Au₂Pd₉Pt (P4/mmm), neutral Pd vacancy defect (site 3 of 4), 24-atom supercell
functional: HSE
density of states within about 0.4 eV of the Fermi level: 0.999 states/eV per atom

Au₃Mg₈Sn₂ (Cmmm)
functional: r2SCAN-L
density of states within about 0.4 eV of the Fermi level: 0.303 states/eV per atom

Ta3Si5C8 (Pm)
functional: GGA-PBEsol
density of states within about 0.4 eV of the Fermi level: 0.351 states/eV per atom

ε-Al₈Fe₅, Au on the Fe site (12-fold site), 1-in-10 replacement
functional: HSE
density of states within about 0.4 eV of the Fermi level: 0.301 states/eV per atom
spin polarisation near the Fermi level: -15.49 %
net spin moment of the cell: 19.17 μB
largest spin moment on one atom: 2.821 μB

CGaTa₂ MAX phase, Bi on the Ta site, 1-in-16 replacement
functional: r²SCAN
density of states within about 0.4 eV of the Fermi level: 0.343 states/eV per atom

LaNiSb2 (P4/nmm), Al substituting for Ni, 12.5% Al
functional: TM
density of states within about 0.4 eV of the Fermi level: 0.559 states/eV per atom

Cr₃N₂ (C2/m)
functional: r²SCAN
density of states within about 0.4 eV of the Fermi level: 0.785 states/eV per atom

In₂MnZr₆ (P-62m), neutral In vacancy defect, 27-atom supercell
functional: r2SCAN+rVV10
density of states within about 0.4 eV of the Fermi level: 1.106 states/eV per atom

Au₆Ga₃Sr₂ (R-3c)
functional: GGA-PBEsol
density of states within about 0.4 eV of the Fermi level: 0.341 states/eV per atom

CuAl2-type FeGe₂
functional: GGA-PBEsol
density of states within about 0.4 eV of the Fermi level: 0.550 states/eV per atom
spin polarisation near the Fermi level: -30.40 %
largest spin moment on one atom: 1.194 μB
lab value: ordered moment = 1.2 μB (for Fe)

TaW3S5Se3 (P3m1), neutral W vacancy (site 1 of 3), 36-atom cell
functional: r2SCAN+D3(BJ)
density of states within about 0.4 eV of the Fermi level: 0.320 states/eV per atom

Cu₄P₂Y (P4₂/mnm)
functional: HSE
density of states within about 0.4 eV of the Fermi level: 0.191 states/eV per atom